DFT results

LDA predicts that Ti2Au3Ag (P4mm) has an average DOS within approximately ±0.2 eV of the Fermi level of 0.769 states/eV per atom and a largest atomic spin magnetic moment of 0.000 μB.

HISS predicts that AlV3NbTa (R3m, no. 160) has a computed band-gap energy of 0.00 eV.

HSE gives V2SrBa2O8 (R-3m, no. 166) a unit cell dimension a of 5.761 angstrom, a c-axis lattice parameter of 20.96 angstrom, a ρ_calc of 4.898 g/cc and a mean nearest-neighbor separation of 1.895 angstrom.

PBEsol+DMFT predicts that MoCu3 (Pmmn) has a maximum PM-phase persistent d-shell moment of 0.566 μB, a highest instantaneous on-site magnetic moment of the d electrons of 1.937 μB and a mass enhancement factor of 1.343.

r²SCAN gives Al6Cd2ZnW3 (Fmmm, no. 69) a computed band-gap energy of 0.00 eV.

PET-MAD-S 1.6 (machine-learned potential) predicts that GaAgFr2F6 (Fm-3m, no. 225) ((111) in-plane biaxial strain of +1.5%) has a V/N of 18.4 Å³ per atom.

Measurements on RuAsP (loellingite, Pnnm) find a density of 7.41 g/cm³ (298 K). r²SCAN predicts that RuAsP (Pmn21, no. 31) has a unit cell dimension a of 2.947 angstrom, a length of lattice vector b of 5.282 angstrom, a c-axis lattice parameter of 6.047 angstrom, a ρ_calc of 7.301 g/cc, a mean nearest-neighbor separation of 2.352 angstrom and a minimum first-shell distance around Ru of 2.346 angstrom.

LDA gives HfTaSe4 (P2/m, no. 10) an average DOS within approximately ±0.4 eV of the Fermi level of 0.397 states/eV per atom.

Experimentally, NbN (Fm-3m) has a volume of 10.47 Å³/atom (diffraction). GGA-PBEsol predicts that NbN (Pm-3m, no. 221) has a V/N of 12.5 Å³ per atom.

HSE predicts that Ni2TaAl3 (Cmmm) has a min. optical phonon freq. at Γ (imag. as negative) of 103.2 cm-1.

r²SCAN gives ZrTaC2 (P-3m1) a ρ_calc of 10.23 g/cc, a mean nearest-neighbor separation of 2.274 angstrom, a unit cell dimension a of 3.238 angstrom, a c-axis lattice parameter of 15.89 angstrom and a Zr-site bond length averaged over the 6 nearest neighbours of 2.330 angstrom.

N12-SX predicts that Sr3Ba3As2PBr3 (Cm, no. 8) (biaxially strained by +3.6% in the (010) plane, cell otherwise fixed) has a computed direct band gap of 2.170 eV.

HLE17 predicts that V3WS8 (P-6m2, no. 187) (lattice parameters set to WMo3S8 values) has an average DOS within approximately ±0.4 eV of the Fermi level of 0.137 states/eV per atom, a spin polarization near EF of 73.22 % and a largest atomic spin magnetic moment of 1.423 μB.

r²SCAN gives Au3Ca2Si (R-3m, no. 166) a computed band-gap energy of 0.00 eV.

SG4 predicts that Al4Te4BrClI2 (P1, no. 1) (remark: doubtful: it includes the strain energy of another functional's geometry) has a formation energy of -0.64 eV/atom.

r²SCAN gives Ge4S7O (P1, no. 1) a computed direct band gap of 2.521 eV.

Measurements on unstrained MgSiO3 (enstatite, Pbca) find a band gap of 8.8 eV (300 K, normal-incidence specular reflectance). HISS predicts that MgSiO3 post-perovskite (sheared by +2.25% between the [010] and [100] axes) has a computed direct band gap of 8.631 eV, an energy relative to the unstrained structure of 1.053 meV atom⁻¹ and a shear stress component of 1.879 GPa.

GGA-PBEsol predicts that GaIn5 (C2/m, no. 12) has a ρ_calc of 7.320 g/cc, a mean nearest-neighbor separation of 3.106 angstrom, a unit cell dimension a of 5.910 angstrom, a length of lattice vector b of 9.402 angstrom, a c-axis lattice parameter of 5.786 angstrom and a β (conventional cell) of 114.7 deg.

r2SCAN+rVV10 gives TiNbNi2Zn2 (P-3m1) a computed band-gap energy of 0.00 eV.

LDA predicts that W2NbSi6 (C222, no. 21) has a V/N of 13.5 Å³ per atom.

optB88-vdW gives NiVBaP2 (I-4m2, no. 119) ((110) in-plane biaxial strain of +0.8%) an average DOS within approximately ±0.2 eV of the Fermi level of 0.432 states/eV per atom, a spin polarization near EF of 52.85 % and a largest atomic spin magnetic moment of 0.967 μB.

HSE12s predicts that GaRhNbLi (F-43m, no. 216) has a computed direct band gap of 1.446 eV.

GGA-PBEsol predicts that Cu2Sc (P6/mmm, no. 191) has a V/N of 15.0 Å³ per atom.

MACE-MPA-0 (machine-learned potential) gives HfZr2B6 (P6/mmm) a V/N of 10.3 Å³ per atom.